DFT (PBE) gives ordered Hf0.5Zr0.5SiO4 [I-4, #82] an E_form of -3.02 eV per atom.
DFT-LDA gives rock-salt ZrC [Fm-3m] an electronic density of states near the Fermi level (within about 0.4 eV) of 0.166 states/eV per atom.
DFT (PBEsol) gives a (010) slab of TiMoCo2Si2 [Pmc2_1, #26] (6.9 Å film) a surface energy per unit area of 3.09 J/m2.
DFT-LDA predicts that a 2D slab of MoTe4Br has an EA of 4.34 eV.
DFT-LDA predicts that VGe3 [Pm-3n, #223] has an electronic density of states near the Fermi level (within about 0.4 eV) of 0.731 states/eV per atom, a DOS spin polarization near E_F of -17.34 % and a maximum atom-resolved spin moment of 1.211 Bohr magnetons.
rSCAN gives a 2D slab of BiSbO2Br2 an IP of 7.06 eV.
DFT-LDA gives a 2D slab of 3R-NbS2 (3 layers) a work function φ of 6.34 eV.
DFT (PBE) predicts that the (10-10) surface of Cr2C [P-3m1] (7.3 Å film) (remark: doubtful) has a theoretical VBM–CBM gap of 0.00 eV.
vdW-DF-cx gives a neutral Zn vacancy in Cd3ZnSSe3 [R3m] (32-atom cell, from the pure elements) (remark: doubtful: it includes the strain energy of another functional's geometry) a defect formation enthalpy ΔH_f of 3.61 eV.
r2SCAN meta-GGA predicts that the point defect P_Ge in ordered Si0.875Ge0.125 [R3, #146] (1 in 4) has an electronic density of states near the Fermi level (within about 0.4 eV) of 0.152 states/eV per atom.
HSE06@PBE predicts that the (110) surface of rutile GeO2 [P42/mnm] (6.3 Å film) has a theoretical minimum direct energy gap of 3.356 eV. Experiment gives bulk GeO2 (rutile, P42/mnm) a band gap of 4.68 eV.
optB88-vdW gives orthorhombic GeS [Pnma, #62] an average volume per atom of 22.1 Å³/atom. Measurements on it find a volume of 20.48 Å³/atom (diffraction).
optB88-vdW predicts that CaSiTe3 [R3m] has an E_form of -0.43 eV per atom.
r2SCAN meta-GGA predicts that the neutral point defect Vac_Co (next to 8 Si) in Co3V2Si4 [P-3m1, #164] (36-atom cell) has an electronic density of states near the Fermi level (within about 0.4 eV) of 0.468 states/eV per atom.
DFT (PBE) predicts that a 2D slab of CuAlSe2 [Amm2, #38] (1 layer) has an electronic density of states near the Fermi level (within about 0.2 eV) of 0.200 states/eV per atom.
r2SCAN+SOC gives a 2D slab of CuSnO2 [P4mm, #99] (2 layers) (remark: doubtful) an electronic density of states near the Fermi level (within about 0.2 eV) of 0.234 states/eV per atom.
DFT-LDA gives a (11-20) slab of ZrSiC2 [R3m, #160] (8.2 Å film) (remark: doubtful: it includes the strain energy of another functional's geometry) a surface energy per unit area of 1.63 J/m2.
DFT (PBEsol) gives MnIrGe2 [P6/mmm, #191] a magnetic moment of 0.43 μ_B/atom.
DFT (PBE) predicts that the point defect Te_S (site 1 of 3) in a sheet of TaSn2S3Se3 (1 in 9) (remark: doubtful) has a work function φ of 5.37 eV.
r2SCAN meta-GGA gives the point defect Au_Cu in AgCuSn [I4/mmm, #139] (10% Au) an electronic density of states near the Fermi level (within about 0.4 eV) of 0.313 states/eV per atom.
r2SCAN meta-GGA gives the point defect Zr_La in LaAu [Cmcm, #63] (1 in 12) an electronic density of states near the Fermi level (within about 0.4 eV) of 0.756 states/eV per atom.
DFT (PBEsol) gives Cu7Ni [Fm-3m, #225] a lattice parameter a of 7.119 Å.
PBE0 gives α-PbO2-type TiO2 a theoretical VBM–CBM gap of 4.97 eV. Measurements on TiO2 (Pbcn) find a band gap of 3.18 eV (powder, nanostructure, valence-loss EELS and UV-VIS diffuse reflectance).
EAM (force field) predicts that Pt2Ni3Cu [P2/m] has an average volume per atom of 11.9 Å³/atom.